Simulation summary

Q: What does LDA give for the (100) surface of TiMoC (I-4m2) (8.5 Å film) (remark: doubtful: it includes the strain energy of another functional's geometry)?
A: The E_surf is 2.6 J m⁻².

Q: What does PET-MAD-S 1.6 (machine-learned potential) give for a (0 1 0)-oriented surface of NbWO4 (Cmmm, #65) (slab thickness = 7.0 Å)?
A: The E_surf is 1.3 J m⁻².

Q: What does PBEsol give for a (1 1 0)-oriented surface of fcc nickel (slab thickness = 7.3 Å)?
A: The density of electronic states g(E) within roughly 0.2 eV on either side of the Fermi level is 1.774 states/eV per atom, the spin polarization near the Fermi level is -83.08 % and the maximum spin magnetic moment on a single atom is 0.747 μB.

Q: What does r²SCAN+D4 give for Zn substituting for Al in Cu3Al (P21/m) (12.5% Zn)?
A: The density of electronic states g(E) within roughly 0.4 eV on either side of the Fermi level is 0.269 states/eV per atom.

Task: estimate the PBE result for ScInAl2O6 (Imm2).
Answer: formation energy per atom -2.6 eV atom⁻¹

Q: What does PBE give for ZrTiW2N2 (Amm2) (remark: doubtful: the cell's symmetry or starting geometry may have kept it from a lower structure)?
A: The formation energy per atom is -0.7 eV atom⁻¹.

Q: What does r²SCAN give for the (010) surface of Li2CuO2 (Immm) (7.4 Å film)?
A: The ionisation energy is 3.8 eV.

Q: What does PBE give for BaSrBi (Imm2, #44)?
A: The atomic volume is 43 Å^3/atom.

Task: estimate the PBEsol result for a (11-20)-oriented surface of AlB2-type chromium diboride (P6/mmm, #191) (slab thickness = 5.9 Å).
Answer: density of electronic states g(E) within roughly 0.2 eV on either side of the Fermi level 0.412 states/eV per atom, spin polarization near the Fermi level -11.51 % and maximum spin magnetic moment on a single atom 0.630 μB

Q: What does PET-OMAD-S (machine-learned potential) give for a (11-20)-oriented surface of TiNbC2 (R-3m, #166) (slab thickness = 7.7 Å)?
A: The E_surf is 3.7 J m⁻².

Task: estimate the PBE result for a (110) film of NiZn (about 8 Å thick, with Pt for the outermost Zn).
Answer: mean nearest-neighbour distance 2.501 Å, thickness excluding van der Waals radii 5.889 Å and shortest interatomic distance between a substituted site and the remainder of the film 2.524 Å

Task: estimate the PBEsol result for the (11-20) surface of CdGeP2 (R3m) (6.0 Å film).
Answer: density of electronic states g(E) within roughly 0.2 eV on either side of the Fermi level 0.349 states/eV per atom

Task: estimate the PBE result for a neutral N interstitial in rock-salt YS (Fm-3m) (32-atom cell).
Answer: largest host-atom relaxation distance 0.365 Å

In the lab, undoped BN (hexagonal, P63/mmc) shows a band gap of 6.5 eV (approximate).
Q: What does PBE give for P substituting for N in w-BN (P63mc) (1 in 24)?
A: The computed largest spacing between adjacent energy levels near the Fermi level is 4.552 eV and the computed highest occupied to lowest unoccupied eigenvalue gap is 4.552 eV.

Q: What does vdW-DF-C09 give for ordered Hf0.5Zr0.5As2 (Pmn2_1, #31)?
A: The density of electronic states g(E) within roughly 0.4 eV on either side of the Fermi level is 0.164 states/eV per atom.

Q: What does PBEsol give for a (1 1 0)-oriented surface of ordered Zr0.5Ti0.5O2 (C2/m, #12) (slab thickness = 10.9 Å)?
A: The mean nearest-neighbour distance is 1.899 Å, the film thickness t from the outermost nuclear positions is 9.646 Å and the minimum interatomic distance is 1.775 Å.

In experiments on SnSe (orthorhombic (GeS-type, Pnma)), the electron affinity is 4.03 eV ((100) face, photoemission plus optical absorption).
Task: estimate the r²SCAN result for a (0 0 1)-oriented surface of rock-salt tin monoselenide (Fm-3m, #225) (slab thickness = 9.1 Å).
Answer: electron affinity (EA) 3.8 eV

Q: What does PBE+D3(BJ) give for a sheet of NbWSn2S8 (Cm) (1 layer)?
A: The mean nearest-neighbour distance is 2.452 Å, the thickness excluding van der Waals radii is 3.239 Å, the lattice parameter a is 6.204 Å and the b-axis lattice constant is 6.836 Å.

Experimentally, CuSO4 (Pnma) has a volume of 11.36 Å³/atom (diffraction).
Q: What does PBEsol give for copper(II) sulfate (Cmcm, #63)?
A: The atomic volume is 11 Å^3/atom.

Q: What does PBEsol+D3 give for a film, in (11-20) orientation, of B2NP (about 7 Å thick, orientation given in the ordered crystal's axes, with antimony in place of the outermost phosphorus)?
A: The ionisation energy is 4.4 eV.

Q: What does LDA give for ordered ZnSe0.5Te0.5 (P-4m2, #115)?
A: The atomic volume is 24 Å^3/atom.

Q: What does PBEsol give for HfGeZrTiO8 (Pm, #6)?
A: The formation energy per atom is -2.9 eV atom⁻¹.

Task: estimate the PET-MAD-S 1.6 (machine-learned potential) result for CoPdSi2 (P2_1, #4).
Answer: atomic volume 12 Å^3/atom

Q: What does PBE give for CoNiB (Ima2, #46)?
A: The lattice parameter a is 4.210 Å, the b-axis lattice constant is 4.973 Å, the lattice parameter c is 4.977 Å, the density is 8.188 g cm⁻³, the mean nearest-neighbour distance is 2.116 Å and the minimum interatomic distance is 2.105 Å.